Ba2ZrS4 [I4/mmm] by HSE06 => lattice constant a 4.972 Å, lattice parameter c 15.750 Å [observed: a = 4.854, c = 15.911 Å (single crystal, 100 K, single-crystal X-ray diffraction)]
Ni2LuB2C [I4/mmm] by AM05 => lattice constant a 3.429 Å, lattice parameter c 10.455 Å [observed: a = 3.463 Å (298 K)]
α-Mn2O3 [Pbca] by PBE+D3 (remark: D3 may have made this false) => spin magnetic moment of Mn 3.12 μ_B [observed: ordered moment 4.2 μB (for Mn, 2 K, neutron powder diffraction)]
perovskite CoHoO3, based on the r²SCAN + U crystal structure by PBE0 (remark: 4f levels left out) => calculated E_gap 3.95 eV
orthorhombic LaInO3 [Pnma] by PBE0 => ΔHf -2.63 eV per atom
Zn3In2S6 [P3m1] by SCAN => volume per atom 21.4 A^3/atom [observed: volume 22.29 Å³/atom (diffraction)]
W5Si3-type V5Si3 by BLYP => lattice constant a 9.502 Å, lattice parameter c 4.796 Å [observed: a = 9.428, c = 4.756 Å (tetragonal, W5Si3 type, high-temperature phase)]
alpha-Zn3P2 by r2SCAN+D3 => lattice constant a 7.978 Å, lattice parameter c 11.257 Å [observed: a = 8.113, c = 11.47 Å (tetragonal, Zn3P2 type (D5_9), single crystal, single-crystal X-ray diffraction)]
rock-salt EuTe by LAK => calculated E_gap 0.00 eV [observed: optical gap 2.0 eV (NaCl structure, 300 K, absorption edge, optical absorption)]
hexagonal Na3Sb [P6_3/mmc] by BEEF-vdW => ΔHf -0.44 eV per atom [observed: formation enthalpy -219.5 kJ/mol (298 K)]
SmPO4 [P21/c] by revPBE+D3 => volume per atom 12.0 A^3/atom [observed: volume 11.85 Å³/atom (diffraction)]
RbTbSe2 [R-3m], on the r2SCAN+rVV10 structure by an optimally tuned hybrid (remark: 4f levels left out) => calculated E_gap 3.42 eV
In2Te3 [Imm2] by PBE+D3 => lattice constant a 4.367 Å, length of lattice vector b 13.098 Å, lattice parameter c 6.161 Å
cubic SrF2 [Fm-3m], based on the r2SCAN crystal structure by RPA => crystal cohesive energy 5.19 eV per atom [observed: cohesive energy 367.1 kcal/mol]
zinc-blende InAs [F-43m] by r2SCAN => crystal cohesive energy 3.02 eV per atom [observed: cohesive energy 145 kcal/mol, or 3.14 eV per atom (four-coordinate structure)]
YInO3 [P63cm] by PBE+D3 => εs 13.6 [observed: static permittivity 10 (hexagonal, 298 K, impedance analysis)]
SbTeI [C2/m] by LDA => lattice constant a 13.430 Å, length of lattice vector b 4.173 Å, lattice parameter c 8.999 Å, beta 128.38 ° [observed: a = 13.698, b = 4.229, c = 9.191 Å (monoclinic, single crystal, single-crystal XRD, on the paper's own axes)]
Na2B8O13 [P2_1/c] by PET-MAD (a learned potential that was trained on r2SCAN), at its own relaxed structure and not DFT's => ΔHf -2.58 eV per atom [observed: formation enthalpy -5902.8 kJ/mol (298 K)]
AsI3 [R-3] by r2SCAN => lattice constant a 7.349 Å, lattice parameter c 21.618 Å [observed: a = 7.18 Å (hR8)]
bixbyite In2O3 [Ia-3] by r2SCAN, at 300 K with vibrations => volume per atom 13.2 A^3/atom [observed: volume 12.94 Å³/atom (diffraction)]
monoclinic GeP [C2/m] by B3LYP (remark: it relaxed far from the starting structure) => lattice constant a 24.162 Å, length of lattice vector b 3.679 Å, lattice parameter c 12.774 Å, beta 128.39 ° [observed: a = 15.14, b = 3.638, c = 9.19 Å (on the paper's own axes)]
YBCO-124 (Ba2YCu4O8) by r2SCAN, Reuss's bound at 300 K => bulk modulus B0 103 GPa [observed: bulk modulus 112 GPa (124, 301 K, high-pressure x-ray diffraction)]
zircon-type TmPO4 by revPBE, Reuss's bound, as under hydrostatic pressure => bulk modulus B0 122 GPa [observed: bulk modulus 144 GPa (zircon, 300 K, high-pressure XRD)]
In6S7 [P2_1/m] by optB88-vdW => volume per atom 23.7 A^3/atom [observed: volume 22.86 Å³/atom (diffraction)]